First-principles data

NiAs-type BiRh (No. 194) was studied in WC, where its D(E) averaged from about 0.2 eV below to about 0.2 eV above EF equals 0.664 states/eV per atom and its average vF equals 5.940 10⁵ m/s. C3Si5 (Cmm2) was studied in SCAN, where its D(E) averaged from about 0.2 eV below to about 0.2 eV above EF equals 0.339 states/eV per atom. A sheet of NbSe2 (+1.5% uniaxial strain in its plane, at right angles to a shortest lattice vector) was studied in optB88-vdW, where its D(E) averaged from about 0.2 eV below to about 0.2 eV above EF equals 0.951 states/eV per atom, its energy relative to the unstrained structure equals 1.960 meV per atom and its in-plane uniaxial stress (+ tensile, − compressive) equals 1.150 N/m. Within vdW-DF-cx, Hf2AuAl3 (No. 166) (biaxially strained by +1.2% in the (11-20) plane) is found to have a D(E) averaged from about 0.2 eV below to about 0.2 eV above EF of 0.706 states/eV per atom, an energy relative to the unstrained structure of 4.485 meV per atom and an average in-plane normal stress (+ tensile, − compressive) of 3.324 GPa. Ti2TaMoSi4 (No. 25) was studied in DFT-PBE, where its D(E) averaged from about 0.2 eV below to about 0.2 eV above EF equals 0.438 states/eV per atom. Ag5AuSn2 (No. 25) (same cell size and shape as Ag5CuSn2) was studied in rSCAN, where its D(E) averaged from about 0.2 eV below to about 0.2 eV above EF equals 0.275 states/eV per atom. Within DFT-PBE, MnCuTe2 (No. 164) (same cell size and shape as MnFeTe2) is found to have a D(E) averaged from about 0.2 eV below to about 0.2 eV above EF of 0.717 states/eV per atom, an average vF of 3.875 10⁵ m/s, a near-EF spin polarization of -29.30 % and a highest spin moment of any atom of 3.126 Bohr magnetons. A sheet of YNbSe6 was studied in DFT-PBE, where its D(E) averaged from about 0.2 eV below to about 0.2 eV above EF equals 0.345 states/eV per atom. Within DFT-PBEsol, Ag3Cu3Sn2 (No. 6) (biaxially strained by +1.5% in the (001) plane) is found to have a D(E) averaged from about 0.2 eV below to about 0.2 eV above EF of 0.286 states/eV per atom, an energy relative to the unstrained structure of 3.433 meV per atom and an average in-plane normal stress (+ tensile, − compressive) of 2.395 GPa. Within LAK, PtMn3 (No. 221) (same cell size and shape as PtNi3) is found to have a D(E) averaged from about 0.2 eV below to about 0.2 eV above EF of 0.689 states/eV per atom, a near-EF spin polarization of -34.87 % and a highest spin moment of any atom of 3.687 Bohr magnetons. In experiments on PtMn3 (Pm-3m), the ordered moment is 3 μB (for Mn, give or take 0.3, at 77 K, by neutron diffraction, on a powder). Within SCAN, CdZr2NiIn (Cmmm) is found to have a D(E) averaged from about 0.2 eV below to about 0.2 eV above EF of 0.543 states/eV per atom. Sn3SiGe4 (No. 38) (uniaxial strain ∥ [001]: +1.6%) was studied in PBE+SOC, where its D(E) averaged from about 0.2 eV below to about 0.2 eV above EF equals 0.093 states/eV per atom. L21 Co2MnGa (uniaxial strain ∥ [110]: +1.5%) was studied in PW91, where its D(E) averaged from about 0.2 eV below to about 0.2 eV above EF equals 0.592 states/eV per atom, its average vF equals 1.940 10⁵ m/s, its near-EF spin polarization equals 68.17 % and its highest spin moment of any atom equals 2.710 Bohr magnetons. When unstrained Co2MnGa (L21, Fm-3m) is measured, the ordered moment is 3 μB (for Mn). Within WC, In4P3As (No. 166) (biaxially strained by -2.4% in the (10-10) plane) is found to have a D(E) averaged from about 0.2 eV below to about 0.2 eV above EF of 0.477 states/eV per atom. L12 Ni3Fe (Pm-3m) was studied in DFT-PBE, where its D(E) averaged from about 0.2 eV below to about 0.2 eV above EF equals 0.744 states/eV per atom, its average vF equals 3.280 10⁵ m/s, its near-EF spin polarization equals -59.58 % and its highest spin moment of any atom equals 2.883 Bohr magnetons. Experimentally, it has an ordered moment of 3 μB (for Fe, ordered alloy, approximate value, neutron scattering). Within PW91, Au2GaAl3 (No. 47) (at 6 GPa) is found to have a D(E) averaged from about 0.2 eV below to about 0.2 eV above EF of 0.376 states/eV per atom. Within DFT (LDA), Ag3Bi (No. 221) is found to have a D(E) averaged from about 0.2 eV below to about 0.2 eV above EF of 0.294 states/eV per atom and an average vF of 10.67 10⁵ m/s. Co2PdGe (No. 225) (same cell size and shape as Co2NiGe) was studied in DFT-PBE, where its D(E) averaged from about 0.2 eV below to about 0.2 eV above EF equals 1.113 states/eV per atom, its average vF equals 2.728 10⁵ m/s, its near-EF spin polarization equals -58.52 % and its highest spin moment of any atom equals 1.118 Bohr magnetons. TiTaAl2 (No. 139) was studied in RPBE, where its D(E) averaged from about 0.2 eV below to about 0.2 eV above EF equals 0.611 states/eV per atom and its average vF equals 4.290 10⁵ m/s. Ca2TiCrO6 (P4/mmm) (at 12 GPa) was studied in DFT-r2SCAN, where its D(E) averaged from about 0.2 eV below to about 0.2 eV above EF equals 0.371 states/eV per atom, its near-EF spin polarization equals 100 % and its highest spin moment of any atom equals 1.801 Bohr magnetons. Bi2Pd (I4/mmm) (-2.4% uniaxial strain along [110]) was studied in LDA (VWN), where its D(E) averaged from about 0.2 eV below to about 0.2 eV above EF equals 0.403 states/eV per atom and its average vF equals 8.941 10⁵ m/s. Au2SnSe3 (No. 44) was studied in DFT-PBE, where its D(E) averaged from about 0.2 eV below to about 0.2 eV above EF equals 0.230 states/eV per atom. Cu2NiSn (No. 38) (biaxially strained by -2% in the (001) plane) was studied in DFT-PBEsol, where its D(E) averaged from about 0.2 eV below to about 0.2 eV above EF equals 0.440 states/eV per atom, its energy relative to the unstrained structure equals 7.466 meV per atom and its average in-plane normal stress (+ tensile, − compressive) equals -4.460 GPa. A 2D form of TiSSe was studied in DFT-r2SCAN, where its D(E) averaged from about 0.2 eV below to about 0.2 eV above EF equals 0.126 states/eV per atom.